rVV10 predicts that ThSe3 (P21/m) has an atomic volume of 29.8 Å3/atom.
PET-OMAD-S (machine-learned potential) predicts that MgGeTe3 (Pm) has an atomic volume of 28.9 Å3/atom.
DFT (PBEsol) gives Y2Sc4AlGaN8 (No. 65) an atomic volume of 11.5 Å3/atom.
DFT (PBEsol) predicts that the lithium tantalum niobium oxide Li2TaNbO6 (No. 5) has an atomic volume of 11.9 Å3/atom.
r2SCAN+D3(BJ)-ATM predicts that TiZrGeSi3 (No. 21) has an atomic volume of 15.6 Å3/atom.
MACE-MPA-0 (machine-learned potential) gives the manganese silicide MnSi2 (No. 140) an atomic volume of 12.7 Å3/atom.
DFT (PBE) predicts that m-HfO2 has an atomic volume of 11.8 Å3/atom. In the lab, it shows a volume of 11.53 Å³/atom (diffraction).
PBE+D3(BJ) gives Sb2Te3 (No. 62) an atomic volume of 31.7 Å3/atom. Experiment gives Sb2Te3 (R-3m) a volume of 31.24 Å³/atom (diffraction).
PET-OMat-S+D3(BJ) (machine-learned potential) gives α-CsPbCl3 an atomic volume of 36.4 Å3/atom. As measured, it has a volume of 35.22 Å³/atom (diffraction).
PBE+D3(BJ) gives the tantalum vanadium selenide Ta3VSe8 (No. 12) an atomic volume of 21.0 Å3/atom.
DFT (PBEsol) predicts that Hf3As2S3 (No. 189) has an atomic volume of 19.8 Å3/atom.
MACE-MPA-0 (machine-learned potential) predicts that cubic ZrOS has an atomic volume of 15.6 Å3/atom. Experiment gives it a volume of 15.40 Å³/atom (diffraction).
MACE-MPA-0+D3(BJ) (machine-learned potential) gives rutile-type SiO2 an atomic volume of 8.0 Å3/atom. In experiments on it, the volume is 7.77 Å³/atom (diffraction).
DFT (PBE) predicts that Tl3NS3 (No. 160) has an atomic volume of 25.9 Å3/atom.
PET-MAD-S 1.6 (machine-learned potential) gives intermetallic MoRu (No. 187) an atomic volume of 14.6 Å3/atom.
DFT (PBEsol) gives rutile SnO2 an atomic volume of 12.2 Å3/atom. Experiment gives it a volume of 11.92 Å³/atom (diffraction).
DFT (PBE) predicts that CdSnPSb (R3m) has an atomic volume of 31.0 Å3/atom.
MACE-MPA-0+D3(BJ) (machine-learned potential) gives the cadmium mercury bromide CdHg3Br8 (No. 25) an atomic volume of 33.3 Å3/atom.
PBEsol+D3(BJ) predicts that the magnesium zinc oxide MgZnO2 (No. 156) has an atomic volume of 11.7 Å3/atom.
DFT-LDA predicts that TlGaGe2Te2 (No. 160) has an atomic volume of 28.6 Å3/atom.
rigid-ion Morse (force field) predicts that Ti3GeO8 (No. 71) has an atomic volume of 10.2 Å3/atom.
PET-OMat-S (machine-learned potential) gives SiGeC2 (Cm) an atomic volume of 11.3 Å3/atom.
WC predicts that Pb2TeS (P4/mmm) has an atomic volume of 29.8 Å3/atom.
DFT (PBEsol) predicts that TiTaCN (No. 160) has an atomic volume of 10.2 Å3/atom.